Computed values

## wurtzite gallium monophosphide (P6₃mc), (10-10)-oriented surface, film thickness 16.8 Å
PBE0@PBE results
theoretical band gap: 2.8 eV
measured: GaP (P63mc): band gap 2.19 eV (nanostructure, film, 10 K, photoluminescence excitation)

## Cs₄Au₇Sn₂ intermetallic (R-3m), Al_Sn center, substituted fraction x = 1/4
DFT-r2SCAN results
density of states within about 0.4 eV of the Fermi level: 0.231 states/eV per atom

## lead cadmium telluride (PbCdTe₂) (R3m), sheet, thickness 1 layer
PBE+D3(BJ) results
mean distance to the nearest neighbour: 2.884 Å
height between the outermost atoms: 5.403 Å
lattice constant a: 4.531 Å

## SrSiN₂ (P2₁/c), V_Sr× center, 32-site supercell, all Δμ = 0 relative to the elemental phases
DFT-PBE results
formation energy: 5.2 eV

## SrSe (I4/mmm), neutral H interstitial, under +3% of biaxial strain in the (001) plane, 32-atom cell, Sr-rich
DFT-PBEsol results
formation energy: 1.7 eV

## PtInAl intermetallic (F-43m), (110)-oriented surface, film thickness 4.4 Å
DFT-PBE results
work function: 4.0 eV

## GeSi₂N₄ (P2₁/m), V_Si× center (site 2 of 2), 28-site supercell, all Δμ = 0 relative to the elemental phases
PET-OMat-S (machine-learned potential) results
formation energy: 11.2 eV

## chromous fluoride (CrF₂) (P2₁/c), (010)-oriented surface, film thickness 9.3 Å
DFT-HSE06 results
theoretical band gap: 1.6 eV

## hafnium tantalum carbide (HfTa₂C₃) (Cmcm)
DFT-PBEsol results
formation energy: -0.8 eV/atom

## indium gallium aluminum phosphide (InGaAl₂P₄) (P1)
PET-OMat-S (machine-learned potential) results
volume: 22 Å³/atom

## SnPtS₂Se₂ (C2/m)
PBE+D3(BJ) results
remark: without LO-TO splitting
highest zone-center phonon: 316 cm-1

## WMoTe4 (P-6m2), Se substituting for Te (next to 3 Mo), 1 in 16
PBE0 results
theoretical widest gap near the Fermi level: 1.876 eV
theoretical gap between filled and empty levels: 1.876 eV

## HfSnSi₂O₈ (I-4m2), In_Si center (site 1 of 2), substituted fraction x = 1/6
PET-OMat-S (machine-learned potential) results
substitution energy: 7.1 eV

## AlB2-type chromium diboride, (11-20)-oriented surface, film thickness 7.4 Å
DFT-PBEsol results
mean distance to the nearest neighbour: 1.865 Å
distance between the film's outermost nuclei: 6.069 Å
shortest distance between two atoms: 1.681 Å

## NaCuCl2 (P3m1)
DFT-PBE results
volume: 24 Å³/atom

## cadmium zinc antimonide (CdZnSb₄) (F222), (110)-oriented surface, film thickness 4.6 Å
DFT-PBE results
mean distance to the nearest neighbour: 2.775 Å
distance between the film's outermost nuclei: 3.270 Å
shortest distance between two atoms: 2.708 Å

## Cd₄P₆ICl (C2)
r2SCAN+rVV10 results
remark: doubtful: it includes the strain energy of another functional's geometry
energy of mixing from Cd2P3Cl and Cd2P3I in the C2/c structure: 4.726 meV/atom

## barium iridium phosphide (BaIr₂P₂) (I4/mmm), (101)-oriented surface, film thickness 11.3 Å
rSCAN results
theoretical band gap: 0.0 eV

## FeIrCo₁₂ intermetallic (R-3)
SevenNet-l3i5 (machine-learned potential) results
elastic Debye temperature: 416.5 K

## dicadmium stannate (Cd₂SnO₄) (Pbam), (010)-oriented surface, film thickness 10.0 Å
DFT-PBE results
surface energy: 0.9 J/m2

## barium tritelluride (BaTe₃) (P-42₁m), (100)-oriented surface, film thickness 15.8 Å
r2SCAN+rVV10 results
remark: doubtful: it includes the strain energy of another functional's geometry
surface energy: 0.4 J/m2

## BAs (P63/mmc), sheet, 1 layer
DFT-PBE results
electron affinity: 4.0 eV

## Ti₃WCN (Imm2)
r2SCAN+SOC results
remark: doubtful: it includes the strain energy of another functional's geometry
formation energy: -0.9 eV/atom

## indium mononitride (InN)
HSE03 results
theoretical widest gap near the Fermi level: 0.396 eV
theoretical gap between filled and empty levels: 0.396 eV
measured: band gap 0.7 eV (300 K, direct)